[r2SCAN] L21 MnCo2Al: a-axis lattice constant = 5.661 Å, density = 7.313 g/cm³, mean nearest-neighbour distance = 2.451 Å, minimum first-shell coordination distance d_min of Al = 2.451 Å, maximum distance from Al to its first-shell neighbors = 2.451 Å; vs measured: a = 5.756 Å (bulk)
[HSE06+D3] alpha-krypton difluoride: a-axis lattice constant = 4.270 Å, c-axis lattice parameter = 6.584 Å, density = 3.369 g/cm³, mean nearest-neighbour distance = 1.878 Å, minimum first-shell coordination distance d_min of Kr = 1.878 Å, maximum distance from Kr to its first-shell neighbors = 1.878 Å; vs measured: a = 4.179, c = 6.489 Å (single crystal, 148 K, single-crystal X-ray diffraction); KrF2 (solid): density = 3.22 g/cm³
[r2SCAN] hexagonal TaRu3 (#194): a-axis lattice constant = 5.555 Å, c-axis lattice parameter = 4.348 Å, density = 13.84 g/cm³, mean nearest-neighbour distance = 2.701 Å
[r2SCAN] hexagonal BaZnGe (#194), biaxial ε∥ = +0.8%, (0001) plane: a-axis lattice constant = 4.459 Å, c-axis lattice parameter = 9.724 Å, density = 5.461 g/cm³, mean nearest-neighbour distance = 2.897 Å, minimum first-shell coordination distance d_min of Zn = 2.575 Å, maximum distance from Zn to its first-shell neighbors = 2.575 Å; vs measured: unstrained BaZnGe (P63/mmc): a = 4.457, c = 9.655 Å (diffraction)
[r2SCAN] tetragonal In2SnPb (#119), uniaxial [010] strain of +1%: a-axis lattice constant = 5.024 Å, c-axis lattice parameter = 8.908 Å, density = 8.207 g/cm³, mean nearest-neighbour distance = 3.357 Å, minimum first-shell coordination distance d_min of In = 3.357 Å, maximum distance from In to its first-shell neighbors = 3.580 Å
[r2SCAN] trigonal Ga5AlN2P4 (#156), biaxial ε∥ = -1.6%, (11-20) plane: a-axis lattice constant = 3.616 Å, c-axis lattice parameter = 17.63 Å, density = 4.329 g/cm³, mean nearest-neighbour distance = 2.143 Å, minimum first-shell coordination distance d_min of P = 2.268 Å, maximum distance from P to its first-shell neighbors = 2.330 Å
[r2SCAN] tetragonal In4AlSb5 (#119): a-axis lattice constant = 4.589 Å, c-axis lattice parameter = 32.26 Å, density = 5.352 g/cm³, mean nearest-neighbour distance = 2.793 Å, minimum first-shell coordination distance d_min of In = 2.826 Å, maximum distance from In to its first-shell neighbors = 2.835 Å
[r2SCAN] tetragonal Nb4Ni4SiGe3 (#107), uniaxial [110] strain of +1.5%: a-axis lattice constant = 5.120 Å, c-axis lattice parameter = 12.94 Å, density = 8.351 g/cm³, mean nearest-neighbour distance = 2.436 Å, minimum first-shell coordination distance d_min of Ge = 2.354 Å, maximum distance from Ge to its first-shell neighbors = 2.700 Å
[r2SCAN] rhombohedral La2CoSn (#160): a-axis lattice constant = 4.618 Å, c-axis lattice parameter = 16.58 Å, density = 7.407 g/cm³, mean nearest-neighbour distance = 2.894 Å, minimum first-shell coordination distance d_min of La = 3.054 Å, maximum distance from La to its first-shell neighbors = 3.746 Å
[PBEsol] tetragonal Ta4Mo3 (#139): a-axis lattice constant = 3.204 Å, c-axis lattice parameter = 22.47 Å, density = 14.56 g/cm³, mean nearest-neighbour distance = 2.755 Å
[r2SCAN] rhombohedral Ga5Al2P3Sb4 (#160), P = 4.5 GPa: a-axis lattice constant = 4.056 Å, c-axis lattice parameter = 69.72 Å, density = 4.929 g/cm³, mean nearest-neighbour distance = 2.434 Å, minimum first-shell coordination distance d_min of Al = 2.328 Å, maximum distance from Al to its first-shell neighbors = 2.550 Å
[r2SCAN] orthorhombic SrAu2GaSn (#44): a-axis lattice constant = 4.393 Å, cell length b = 4.487 Å, c-axis lattice parameter = 11.74 Å, density = 9.611 g/cm³, mean nearest-neighbour distance = 2.749 Å
[HSE06] tetragonal barium peroxide (#139), biaxial ε∥ = -1.5%, (110) plane: a-axis lattice constant = 3.794 Å, c-axis lattice parameter = 6.756 Å, density = 5.783 g/cm³, mean nearest-neighbour distance = 1.858 Å, minimum first-shell coordination distance d_min of Ba = 2.646 Å, maximum distance from Ba to its first-shell neighbors = 2.813 Å; vs measured: unstrained BaO2 (tetragonal CaC2 type, I4/mmm): a = 3.815, c = 6.851 Å (298 K); unstrained BaO2 (tetragonal, I4/mmm): density = 5.43 g/cm³
[r2SCAN] TiCu3 (Pmmn), -1.5% uniaxial strain along [100]: a-axis lattice constant = 4.206 Å, cell length b = 5.418 Å, c-axis lattice parameter = 4.389 Å, density = 7.918 g/cm³, mean nearest-neighbour distance = 2.521 Å, minimum first-shell coordination distance d_min of Ti = 2.562 Å
[HSE06] triclinic Hf2NbV5S12 (#1), biaxial ε∥ = +3.6%, (001) plane: a-axis lattice constant = 7.860 Å, cell length b = 7.870 Å, c-axis lattice parameter = 7.603 Å, density = 4.322 g/cm³, mean nearest-neighbour distance = 2.350 Å, minimum first-shell coordination distance d_min of Nb = 2.379 Å
[r2SCAN] WZ aluminum arsenide, uniaxial [0001] strain of +1.2%: a-axis lattice constant = 3.996 Å, c-axis lattice parameter = 6.666 Å, density = 3.671 g/cm³, mean nearest-neighbour distance = 2.459 Å, minimum first-shell coordination distance d_min of As = 2.459 Å, maximum distance from As to its first-shell neighbors = 2.483 Å; vs measured: unstrained AlAs (zincblende, F-43m): density = 3.76 g/cm³